Formula & Space group & System & Theory & Calculated smallest valence-to-conduction band gap at the same k-point [eV] & experiment \\
\hline
Ga2Al2NP3 & P3m1 & (11-20) surface, 7.3 Å film & HSE12 & 2.791 & - \\
(100)-oriented Al1 B1 P2 surface & Pmn2$_1$, #31 & 8.6 Å film & HSE06 & 2.433 & - \\
TlGeI3 & Pnma & (010) surface, 6.5 Å film & sX-LDA & 2.468 & - \\
Li2MgZnN2 & R3m & (11-20) surface, 3.5 Å film & HSE06 & 1.656 & - \\
(001)-oriented cristobalite-type GeO$_2$ surface & P4$_1$2$_1$2, #92 & 5.4 Å film & r²SCAN & 2.727 & bulk GeO2 (rutile, P42/mnm): band gap = 4.6 eV (single crystal, spectroscopic ellipsometry) \\
(110)-oriented O3 Pb1 Rb2 surface & Pnma, #62 & 7.9 Å film & HSE06 & 3.197 & - \\
O6 Sn1 Sr2 Zr1 & P2$_1$/c, #14 & - & HSE06 & 6.064 & - \\
Be1 Cd3 S4 & I$\bar{4}$2m, #121 & - & GGA-PBEsol & 1.631 & - \\